Q: What does vdW-DF3-opt1 give for Zr3SiSe (Cmcm) (+1.6% biaxial strain in the (001) plane)?
A: The electronic DOS in a window of about ±0.2 eV centered on the Fermi energy is 0.664 states/eV per atom, the strain energy Es is 5.096 meV per atom and the average in-plane stress (σxx + σyy)/2 (tensile > 0) is 2.294 GPa.

Measurements on unstrained CdSe (P63mc) find a volume of 28.05 Å³/atom (diffraction).
Task: estimate the BEEF-vdW result for hexagonal CdSe (under biaxial strain of +0.5% in the (10-10) plane).
Answer: average volume per atom 30.7 Å^3/atom

Q: What does PET-OMAD-S (machine-learned potential) give for MgZr3N (magnesium zirconium nitride) (Pmmm) (under biaxial strain of -3.6% in the (100) plane)?
A: The lowest zone-centre optic mode frequency (negative when imaginary) is 143.0 1/cm.

Q: What does PBEsol give for Sr6SSe3Te2 (C2/m)?
A: The average volume per atom is 31.3 Å^3/atom.